{"compound": "AlW3", "space_group": "P2/m", "method": "SevenNet-0 (machine-learned potential)", "formation energy per atom [eV/atom]": -0.07}
{"compound": "Na2Cd3Se4", "space_group": "P-43m", "method": "PBEsol", "formation energy per atom [eV/atom]": -0.67}
{"compound": "Mo2SSe2Te", "space_group": "P3m1", "system": "P3m1 atomic arrangement with 4% mixed pairs", "method": "LDA", "remark": "doubtful: it includes the strain energy of another functional's geometry", "formation energy per atom [eV/atom]": -0.65}
{"compound": "ordered TiGe0.25Si0.75", "space_group": "R3", "method": "PBE", "formation energy per atom [eV/atom]": -0.50}
{"compound": "PbNb2O6 (lead niobate)", "space_group": "R3", "method": "MACE-MPA-0 (machine-learned potential)", "formation energy per atom [eV/atom]": -2.47}
{"compound": "ordered InSb0.75As0.25", "space_group": "P-43m", "method": "LDA", "formation energy per atom [eV/atom]": -0.12}
{"compound": "rhombohedral LaGaO3", "space_group": "R-3c", "system": "started as R3c", "method": "vdW-DF-cx", "formation energy per atom [eV/atom]": -2.93}
{"compound": "delta-niobium(III) nitride", "method": "r2SCAN", "formation energy per atom [eV/atom]": -1.12, "experimental value": "NbN (phase not stated): formation enthalpy = -59 kcal/mol, or -1.28 eV/atom (298 K)"}
{"compound": "Cu3Au-type VPt3", "method": "PBEsol", "formation energy per atom [eV/atom]": -0.45, "experimental value": "VPt3 (I4/mmm): formation enthalpy = -110 kJ/mol (direct synthesis calorimetry at 1473 K)"}
{"compound": "Cs2PdI6", "space_group": "I4/mmm", "method": "MS2", "remark": "doubtful: it includes the strain energy of another functional's geometry", "formation energy per atom [eV/atom]": -1.00}
{"compound": "B3 aluminium antimonide", "method": "SevenNet-0 (machine-learned potential)", "formation energy per atom [eV/atom]": -0.19, "experimental value": "formation enthalpy = -12.44 kcal/mol (sphalerite, 298 K, extrapolated from 800 K with constant ΔCp, solid-electrolyte emf)"}
{"compound": "TiAlO3", "space_group": "R3c", "method": "r2SCAN", "remark": "doubtful: it includes the strain energy of another functional's geometry", "formation energy per atom [eV/atom]": -3.11}